TaNb3Co8 (space group R3m) was studied in GGA-PBEsol, where its net magnetization equals 0.14 μB/atom.
Within LDA, a sheet of FeCoO4 is found to have a net magnetization of 0.50 μB/atom.
Within RPBE, L10 NiPt (space group P4/mmm, no. 123) is found to have a net magnetization of 0.56 μB/atom. As measured, Ni0.5Pt0.5 (alloy, Fm-3m) has a saturation moment per atom of 0.22 μB (average moment per atom).
SrV2B2O7 (space group R32, no. 155) was studied in PBE+U, where its net magnetization equals 0.00 μB/atom.
Co5Pd (space group R32, no. 155) (-3% [1-100] uniaxial strain) was studied in SCAN, where its net magnetization equals 1.56 μB/atom.
rhombohedral LaFeO3 (at 4 GPa) was studied in GGA-PBEsol, where its net magnetization equals 0.00 μB/atom. Measurements on LaFeO3 (orthorhombic perovskite, Pnma) at ambient pressure find a saturation moment per atom of 0.0088 μB (single crystal, in a saturating field, weak ferromagnetic moment of canted antiferromagnet).
Within LDA, Co2SiGe (space group P4/mmm) is found to have a net magnetization of 0.18 μB/atom.
Fe2Co4PbSi (space group R-3m, no. 166) ((0001)-plane biaxial strain: -0.5%) was studied in GGA-PBEsol, where its net magnetization equals 1.16 μB/atom.
Within GGA-PBEsol, Mn2CoAgSb2 (space group R3m) (on the lattice of Mn2CoCuSb2) is found to have a net magnetization of 1.33 μB/atom.
Within GGA-PBEsol, OsNi2Si (space group Fm-3m, no. 225) (at the lattice parameters of FeNi2Si) is found to have a net magnetization of 0.00 μB/atom.
Sr2HfMnO6 (space group P4/mmm, no. 123) (-3% [001] uniaxial strain) was studied in GGA-PBEsol (remark: not the ground state), where its net magnetization equals 0.30 μB/atom.
Within GGA-PBEsol, an isolated sheet of CrNbSe4 is found to have a net magnetization of 0.39 μB/atom.
CsCl-type NdCd ((110)-plane biaxial strain: -1%) was studied in GGA-PBEsol, where its net magnetization equals 1.90 μB/atom.
PMnO3 (space group P4mm, no. 99) was studied in rev-vdW-DF2 (remark: not the ground state), where its net magnetization equals 0.00 μB/atom.
Within r²SCAN, Cu2FeSnSe4 (space group I-42m) (+1.5% biaxial strain in the (001) plane, other dimensions held) is found to have a net magnetization of 0.00 μB/atom.
Within GGA-PBEsol, Na4CuPdF8 (space group P-1, no. 2) ((100)-plane biaxial strain: -1.6%) is found to have a net magnetization of 0.07 μB/atom.
Within GGA-PBEsol, PdCo3Si2 (space group P-3m1, no. 164) (at 3 GPa) is found to have a net magnetization of 0.18 μB/atom.
ZrFe6Si6 (space group Cmmm) (+2.25% uniaxial strain along [1-100]) was studied in r²SCAN, where its net magnetization equals 0.00 μB/atom.
Bi2FeAlO6 (space group Pmm2) (-1% biaxial strain in the (001) plane) was studied in rev-vdW-DF2 (remark: not the ground state), where its net magnetization equals 0.50 μB/atom.
D022 VPt3 (space group I4/mmm) was studied in GGA-PBE (remark: not the ground state), where its net magnetization equals 0.16 μB/atom. Measurements on it find a saturation moment per atom of 0.025 μB (4.2 K, high-field magnetization to 150 kOe).
NaMnO2 (space group P-1, no. 2) (at 4.5 GPa) was studied in WC, where its net magnetization equals 0.00 μB/atom.
Within r²SCAN, VSeO4 (space group P2_1/c, no. 14) (opposite spins on successive (010) layers) is found to have a net magnetization of 0.00 μB/atom.
Within GGA-PBE, Pb2FeNbO6 (space group Amm2, no. 38) is found to have a net magnetization of 0.43 μB/atom.
Within r2SCAN+rVV10, InFe3O6 (space group R3, no. 146) is found to have a net magnetization of 0.50 μB/atom.
FeCo2Cu (space group P4/mmm) (on the lattice of FeCo2Pd) was studied in GGA-PBE, where its net magnetization equals 1.55 μB/atom.
Within GGA-PBE, LaBiFe2O6 (space group R32, no. 155) is found to have a net magnetization of 0.63 μB/atom.
VNb2TaS8 (space group Cmmm, no. 65) was studied in r²SCAN, where its net magnetization equals 0.24 μB/atom.
MnMg2S3 (space group I-4m2, no. 119) was studied in GGA-PBE, where its net magnetization equals 0.00 μB/atom.
Sc2MnS4Cl2 (space group I4/mmm) (+2.25% shear strain between [110] and [001]) was studied in GGA-PBE, where its net magnetization equals 0.33 μB/atom.
Within mBJ, NaCrO2 (space group C2/m) (-1.5% biaxial strain in the (001) plane) is found to have a net magnetization of 0.00 μB/atom.
monoclinic CoGeO3 (FM) was studied in GGA-PBEsol, where its net magnetization equals 0.60 μB/atom.
Within GGA-PBE, L12 NiPt3 ((110)-plane biaxial strain: -2.4%) is found to have a net magnetization of 0.00 μB/atom.